{"compound": "AlN", "method": "PBEsol", "net moment [μB/atom]": 0.0}
{"compound": "As2Se3", "space_group": "R-3m", "method": "r²SCAN+D4", "net moment [μB/atom]": 0.0}
{"compound": "Sc11Co4In9", "space_group": "Cmmm", "method": "r²SCAN+rVV10", "net moment [μB/atom]": 0.0}
{"compound": "BaAu2SiSe4", "space_group": "C2221", "method": "r²SCAN+rVV10", "net moment [μB/atom]": 0.0}
{"compound": "double perovskite Sr2AlSbO6", "method": "HSE06", "net moment [μB/atom]": 0.0}
{"compound": "Co2MnSe4", "space_group": "C2/m", "method": "r²SCAN+rVV10", "net moment [μB/atom]": 0.7}
{"compound": "PuSi", "space_group": "Pnma", "method": "r2SCAN", "net moment [μB/atom]": 3.0, "measured": "saturation moment per atom = 0.165 μB (saturation magnetisation)"}
{"compound": "Hg4ZnS5", "space_group": "R3m", "method": "r²SCAN+rVV10", "net moment [μB/atom]": 0.0}